PBEsol run on NbAlC2 [P4/mmm] finished: bulk modulus = 259 GPa
GW (G₀W₀@PBE) run on NaLaZr2O6 [P4/mmm] finished: calculated E_g (direct) = 4.735 eV
MACE-MPA-0 (machine-learned potential) run on TiTaO4 [R-3m] finished: E_f = -2.8 eV/atom
MACE-MPA-0 (machine-learned potential) run on Ni2CuAg [F-43m] finished: E_f = 0.2 eV/atom
MS2 run on SiC (silicon carbide) [R3m] finished: calculated electronic band gap = 0.7 eV; vs measured: SiC (4H, P63mc): band gap = 3.2 eV (scanning tunnelling spectroscopy)
PBEsol run on ZrMo2IrSi4 [Pm] finished: atomic volume = 15 A^3/atom
SevenNet-0+D3(BJ) (machine-learned potential) run on 3R-gallium selenide, (0001) in-plane biaxial strain of -1% finished: atomic volume = 24 A^3/atom; vs measured: unstrained GaSe (P63/mmc): volume = 24.24 Å³/atom (diffraction)
SevenNet-l3i5 (machine-learned potential) run on TaMoC2 [Pmm2] (remark: without LO-TO splitting) finished: ω_max(Γ) = 550 cm⁻¹
r²SCAN run on tetragonal barium titanate (remark: without LO-TO splitting) finished: ω_max(Γ) = 552 cm⁻¹; vs measured: highest zone-centre phonon = 519 cm⁻¹ (polycrystal, Raman)
r2SCAN+D4 run on CdBe4S3Se2 [R3m] finished: harmonic average of the effective mass of holes over crystal directions = 0.689 m0
PBE run on Ni4AuCuSn2 [Amm2], -1% strain applied along the [100] axis finished: D(E) averaged from about 0.2 eV below to about 0.2 eV above E_F = 0.574 states/eV per atom
PBEsol run on Nb2CN [P3m1], (0001) in-plane biaxial strain of +3% finished: cell parameter a = 3.364 Å, c = 5.497 Å, D_calc = 6.529 g/cm³, average distance from each atom to its closest neighbor = 2.020 Å, shortest Nb nearest-neighbour distance = 2.015 Å, maximum distance from Nb to its first-shell neighbors = 2.083 Å
PBE+D3(BJ) run on BaMg2P2 [P-3m1] finished: atomic volume = 24 A^3/atom
PBEsol run on Pb3HfTi2O9 [Pmm2] (remark: doubtful) finished: effective mass of electrons = 1.11 m0
PBEsol run on AgBiSSe [P21/m] finished: atomic volume = 22 A^3/atom
PBEsol run on C3Si2 [R3m], (11-20) in-plane biaxial strain of -1% finished: total energy per atom referenced to zero strain = 3.547 meV per atom, average in-plane stress (tensile positive) = -5.723 GPa